Calculated properties

[HSEsol] cesium (Im-3m, cubic): lattice constant a = 6.127 Å; vs observed: a = 6.08 Å (bcc)
[DFT (r2SCAN)] CeOs4P12 (Im-3, cubic): lattice constant a = 8.087 Å; vs observed: a = 8.063 Å (X-ray diffraction)
[optB88-vdW] LiAlO2 (P41212): lattice constant a = 5.192 Å, length of lattice vector c = 6.275 Å; vs observed: a = 5.168, c = 6.256 Å (single crystal, 298 K, single-crystal neutron diffraction)
[MS2] Li3N (P6/mmm): lattice constant a = 3.583 Å, length of lattice vector c = 3.829 Å; vs observed: a = 3.66, c = 3.88 Å (C32 type (approximately))
[B3LYP] 6H-perovskite Ba3ZnSb2O9: lattice constant a = 5.933 Å, length of lattice vector c = 14.670 Å; vs observed: a = 5.854, c = 14.45 Å (diffraction)
[vdW-DF3-opt2] pyrochlore lanthanum hafnate: lattice constant a = 10.760 Å; vs observed: a = 10.792 Å (polycrystal, 295 K, synchrotron X-ray diffraction)
[RPBE] B2 YIr (Pm-3m): lattice constant a = 3.457 Å; vs observed: a = 3.4 Å (diffraction)
[LAK] rocksalt thorium mononitride: lattice constant a = 5.219 Å; vs observed: a = 5.159 Å (fcc)
[RPBE] Co3Al2Si3O12 (Ia-3d, cubic): lattice constant a = 11.673 Å; vs observed: a = 11.46 Å (diffraction)
[rev-vdW-DF2] Na2Zn3(SeO3)4 (C2/c): lattice constant a = 12.172 Å, b lattice parameter = 6.691 Å, length of lattice vector c = 14.764 Å, angle β between lattice vectors a and c = 90.53 °
[DFT (r2SCAN)] orthorhombic beryllium silicon nitride (Pna2_1, orthorhombic): lattice constant a = 4.973 Å, b lattice parameter = 5.745 Å, length of lattice vector c = 4.676 Å; vs observed: a = 4.977, b = 5.747, c = 4.674 Å (diffraction, on the paper's own axes)
[revPBE] MgCu2-type cerium dialuminide: lattice constant a = 8.009 Å; vs observed: a = 8.05 Å (diffraction)